[PBE+rVV10L] Janus SnSSe (space group P3m1), atomically thin sheet, 2-layer stack (remark: doubtful): ionization potential = 6.36 eV
[DFT-PBEsol] HfN (hafnium nitride) (space group P63/mmc), (10-10) slab, 8.1 Å slab: surface energy = 2.42 J/m2
[DFT-PBEsol] TaNb5C6 (space group P-6), V(Nb)⁰ (site 1 of 4), 36-atom simulation cell, with respect to the elemental phases: formation energy = 2.77 eV
[MEAM (force field)] hcp Y (space group P63/mmc): volume = 33.2 Å³/atom [experimental value: volume = 33.18 Å³/atom (diffraction)]
[WC] Co2ZrSi2 (1 0 0) (space group I4/mmm), 3.7 Å slab: density of states within about 0.2 eV of the Fermi level = 0.909 states/eV per atom
[DFT (LDA)] 4H-tin disulfide, atomically thin sheet, 1L nanosheet: ionization potential = 6.89 eV [experimental value: SnS2 (P-3m1): ionisation energy = 6.44 eV (single crystal, 300 K, slight surface contamination, possible band bending, XPS)]
[PBEsol+D3(BJ)] ε-Cu3Sn (space group Pmmn): density of states within about 0.2 eV of the Fermi level = 0.265 states/eV per atom
[rev-vdW-DF2] TaWS4 (space group P-6m2), V(S)⁰ (next to 3 Ta), calculated in a cell of 24 atoms: density of states within about 0.4 eV of the Fermi level = 0.243 states/eV per atom
[DFT-PBE] epsilon-tantalum nitride (10-10) (space group P-62m), 6.0 Å slab: mean distance to the nearest neighbour = 1.984 Å, distance between the film's outermost nuclei = 4.563 Å, shortest distance between two atoms = 1.924 Å
[DFT-PBE] GeSi3 (space group P21/m), H(i)⁰, calculated in a cell of 32 atoms: computed gap between filled and empty levels = 0.000 eV
[DFT-PBE] MgCu2-type ScNi2, Ta(Sc), 1/8 substitution: lattice constant a = 6.894 Å, mean distance from the doped site to its 16 nearest neighbours = 2.860 Å, change in volume per atom = -0.861 %
[DFT-PBE] In4SbAs3 (space group P-43m) (remark: doubtful): highest zone-centre vibration of the computed cell = 189.9 cm⁻¹
[HSE06@PBE] cubic gallium nitride (1 1 0), 9.7 Å slab: electron affinity = 4.02 eV [experimental value: GaN (P63mc): electron affinity = 4.11 eV]
[DFT-HSE06] ScIn2GaO6 (space group R3), V(Sc)⁰, calculated in a cell of 40 atoms: computed widest gap near the Fermi level = 1.534 eV, computed gap between filled and empty levels = 1.302 eV, net spin moment of the cell = 3 μB, largest spin moment on one atom = 0.629 μB
[DFT (LDA)] Li3PS4 (lithium thiophosphate) (space group I-42m), (1 0 0) slab, 11.2 Å slab (remark: doubtful: it includes the strain energy of another functional's geometry): surface energy = 0.62 J/m2
[DFT-PBEsol] InGaAlAs3 (space group P3m1), (11-20) surface, 4.1 Å film: electron affinity = 3.72 eV
[DFT-PBE] AgGaO2 (silver gallium oxide) (space group P3m1), (11-20) slab, 6.2 Å slab: ionization potential = 6.00 eV
[DFT-r2SCAN] Al5P4As (1 0 0) (space group Imm2), 7.8 Å slab: surface energy = 0.99 J/m2
[PBE+U] spinel MnFe2O4 (space group Fd-3m) (remark: not the ground state): magnetic moment = 2.12 μB/atom [experimental value: saturation moment per atom = 0.657 μB (spinel)]
[PBE+D3(BJ)] Ti4SSe7 (space group Pm), P(Se) (site 7 of 7), 1/28 substitution: substitution energy = 1.07 eV
[Stillinger-Weber (force field)] Hg4SeTe3 (space group Pmm2): bulk modulus = 44 GPa
[DFT-PBE] SnGeSi14 (space group P-42m), Ga(Si) (site 5 of 5), 1/28 substitution: lattice constant a = 5.537 Å, lattice constant c = 11.23 Å, mean distance from the doped site to its 4 nearest neighbours = 2.441 Å, change in volume per atom = 0.526 %
[PBE0] HfZrTi2O8 (space group P-1) (remark: doubtful: it includes the strain energy of another functional's geometry): energy of mixing from HfTi3O8 and HfZr3O8 in the C2/m structure = 9.122 meV/atom
[DFT (LDA)] Ru3Cu3Al2 (space group R-3m): density of states within about 0.4 eV of the Fermi level = 0.691 states/eV per atom
[DFT-PBE] AgLi3 (space group Fm-3m): volume = 16.7 Å³/atom
[DFT-PBEsol] Cs2PbSnI3Cl3 (space group Pmmm) (remark: doubtful: it includes the strain energy of another functional's geometry): formation energy = -1.28 eV/atom
[DFT-r2SCAN] Hf2SnS6 (space group C2/m), atomically thin sheet, 1L nanosheet: electron affinity = 5.45 eV
[DFT-PBE] In3PSb2 (space group I-4m2): lattice constant a = 4.535 Å, lattice constant c = 19.20 Å, density = 5.203 g/cm³, mean distance to the nearest neighbour = 2.748 Å, shortest distance between two atoms = 2.659 Å
[DFT-PBE] LiCoF4 (space group P21/c), (010) surface, 7.2 Å film (remark: not the ground state): largest spin moment on one atom = 3.000 μB
[DFT-PBEsol] Al2SbAs (space group Pmn21): hole mass (harmonic mean over directions) = 0.329 m_e, shear modulus (Hill average) = 33.32 GPa, Young's modulus (Hill average) = 84.69 GPa, highest zone-centre vibration of the computed cell = 359.1 cm⁻¹
[DFT-PBEsol] InGaO3 (space group R-3), (0001) surface, 9.4 Å film: electron affinity = 4.59 eV
[DFT (LDA)] rutile titanium dioxide (1 1 0) (space group P42/mnm), 12.9 Å slab: ionization potential = 7.68 eV [experimental value: ionisation energy = 8.2 eV ((110) face)]